formula; symmetry; case; theory; remark; result; measured
RhPt3Zn4; P4/mmm; strained +4.5% in shear between [100] and [001]; DFT-PBEsol; -; softest optical mode frequency at q = 0 (negative if unstable) 67.70 cm-1; -
AgCd2GaSe4; I-42m; -; DFT-r2SCAN; -; "density 5.556 g cm⁻³; mean nearest-neighbour (NN) spacing 2.509 Å; lattice parameter along the a axis 6.082 Å; lattice parameter c 11.61 Å; average distance between Se and its 4 nearest neighbours 2.598 Å"; AgCd2GaSe4 (orthorhombic wurtzite superstructure): density = 5.763 g/cm³ (calculated from lattice parameters)
Ti2Ag; I4/mmm; +1% [100] uniaxial strain; DFT-r2SCAN; -; V/N 17.1 Å³ per atom; -
Al3B2As4Sb; R3m; -; N12; -; density of states N(E) averaged over approximately EF ± 0.2 eV 0.104 states/eV per atom; -
Sr2MnO2Cl2; I4/mmm; +1.6% uniaxial deformation along [001], cell otherwise fixed; MS1; -; magnetic moment 0.71 μB per atom; -
Re7Os; P-6m2; -; DFT-r2SCAN; -; V/N 14.6 Å³ per atom; -
CaLaNiCu; Amm2; -; PET-OMAD-S (machine-learned potential); "doubtful: it relaxed to a cell whose proportions differ from the given one's by over 8%; without LO-TO splitting"; highest Γ-point phonon frequency 204 cm-1; -
LuAlTa2O8; Imm2; on the lattice of ScAlTa2O8; DFT-HSE06; -; theoretical minimum direct energy gap 4.544 eV; -
CaCd2ZnTe4; R3m; -; AM05; -; V/N 35.0 Å³ per atom; -
B3AlN3As; Cm; -; DFT-PBEsol; -; bulk modulus B 228 GPa; -
ordered Zn0.5Hg0.5SnAs2; I-4; -; DFT-PBEsol; -; bulk modulus B 58 GPa; -
PtAu2Hg; Cmm2; -; BEEF-vdW; -; V/N 18.9 Å³ per atom; -
CsK2I3; P-3m1; -; DFT-r2SCAN; without LO-TO splitting; highest Γ-point phonon frequency 124 cm-1; -
TaMo5; P2/m; +2% uniaxial strain along [100], other dimensions held; CHGNet 0.3.0 (machine-learned potential); -; softest optical mode frequency at q = 0 (negative if unstable) 49.00 cm-1; -
TiMoCu2; Imm2; constrained to the TiMoAl2 lattice; WC; -; "density of states N(E) averaged over approximately EF ± 0.2 eV 1.236 states/eV per atom; average band velocity magnitude at EF 1.730 10⁵ m/s"; -
Ag2SiO3; P21/c; -; DFT-r2SCAN; -; electron effective mass 0.54 m0; -
Ca2Mg3Al; R-3m; -; r2SCAN+D4; -; density of states N(E) averaged over approximately EF ± 0.2 eV 0.575 states/eV per atom; -
Mo2NbRu2Cu; P4mm; -; DFT-r2SCAN; -; V/N 14.7 Å³ per atom; -
Fe2AlGe; P4/mmm; -; PET-OMat-S (machine-learned potential); -; bulk modulus B 176 GPa; -
BaSr3H6Br2; Cm; -; DFT-r2SCAN; -; static dielectric constant 11.1; -
RuCuAl4; P3m1; -; DFT-HSE06; -; theoretical bandgap 0.00 eV; -
SrGeF6; Fm-3m; -2.4% (111) biaxial strain; DFT-HSE06; -; theoretical bandgap 8.72 eV; -
CuGaW2O8; C2/c; -; DFT-HSE06; -; "density 7.976 g cm⁻³; mean nearest-neighbour (NN) spacing 1.862 Å; lattice parameter along the a axis 9.294 Å; lattice parameter b 11.48 Å; lattice parameter c 4.911 Å; lattice parameter β (conventional cell) 90.74 deg"; -
MoAl4; I4/m; -; PBEsol+DMFT; -; "largest lasting magnetic moment of any d shell in the paramagnetic regime 0.193 Bohr magnetons; instantaneous d-shell moment (maximum over sites) 1.714 Bohr magnetons; mass enhancement factor 1.101"; -
CdB2PbO6; R-3; -; DFT-PBEsol; -; static dielectric constant 12.0; -
Zr2Zn2GaGe; P-6m2; -; DFT-r2SCAN; -; V/N 17.0 Å³ per atom; -
Hf2Mn3Ga; R-3m; +1% (0001) biaxial strain, out-of-plane dimension fixed; DFT-HSE06; without LO-TO splitting; highest Γ-point phonon frequency 324 cm-1; -
CoGa2; P4/mmm; +1% (110) biaxial strain; rMGGAC; -; "density of states N(E) averaged over approximately EF ± 0.2 eV 0.521 states/eV per atom; average band velocity magnitude at EF 5.480 10⁵ m/s"; -
Na6B2AsP3; R3; -; MACE-MPA-0 (machine-learned potential); -; softest optical mode frequency at q = 0 (negative if unstable) 73.53 cm-1; -
SrMg2H6; P-31m; -; DFT-HSE06; -; theoretical bandgap 3.99 eV; -
Mg2SiO4; I-42d; -; PET-OMat-S (machine-learned potential); -; V/N 11.6 Å³ per atom; Mg2SiO4 (Pnma): volume = 10.37 Å³/atom (295 K, diffraction)
Y6WO12; R-3; -3% biaxial strain in the (11-20) plane; DFT-PBEsol; -; V/N 12.8 Å³ per atom; unstrained Y6WO12 (R-3): volume = 13.45 Å³/atom (diffraction)